First-principles data

AM05 gives Na3VB6O13 (P212121) a lattice parameter along the a axis of 7.742 Å, a lattice constant b of 10.292 Å and a c-axis lattice parameter of 12.822 Å. When it is measured, a = 7.736, b = 10.188, c = 12.57 Å (273 K, diffraction, on the paper's own axes).
optB86b-vdW predicts that 2H-SnS2 (P-3m1) has a lattice parameter along the a axis of 3.682 Å and a c-axis lattice parameter of 5.893 Å. In the lab, it shows a = 3.639, c = 5.868 Å (berndtite C6).
DFT-PBE gives ytterbium phosphate (I41/amd) a lattice parameter along the a axis of 6.935 Å and a c-axis lattice parameter of 6.048 Å. In experiments on YbPO4 (I41/amd), a = 6.808, c = 5.964 Å (xenotime, single crystal, single-crystal X-ray diffraction).
DFT-PBEsol gives thorium(IV) nitride (R-3m) a lattice parameter along the a axis of 3.856 Å and a c-axis lattice parameter of 26.953 Å. Measurements on it find a = 3.873, c = 27.384 Å (diffraction).
HSEsol predicts that GdPd (Cmcm) has a lattice parameter along the a axis of 3.733 Å, a lattice constant b of 10.423 Å and a c-axis lattice parameter of 4.589 Å. As measured, it has a = 3.736, b = 10.55, c = 4.548 Å (diffraction, on the paper's own axes).
OFR2 predicts that 1T-tin diselenide has a lattice parameter along the a axis of 3.817 Å and a c-axis lattice parameter of 6.283 Å. Measurements on it find a = 3.811, c = 6.137 Å (powder X-ray diffraction).
DFT (LDA) predicts that Li2In2SiSe6 (Cc) has a lattice parameter along the a axis of 12.452 Å, a lattice constant b of 7.216 Å, a c-axis lattice parameter of 12.412 Å and an interaxial angle β of 110.36 °. In experiments on Li2In2SiSe6 (Cc), a = 12.621, b = 7.379, c = 12.58 Å (single crystal, 296 K, single-crystal diffraction, on the paper's own axes).
BLYP gives α-bismuth tantalate a lattice parameter along the a axis of 5.818 Å, a lattice constant b of 12.059 Å and a c-axis lattice parameter of 5.107 Å. In experiments on BiTaO4 (Pnna), a = 5.638, b = 11.773, c = 4.961 Å (diffraction, on the paper's own axes).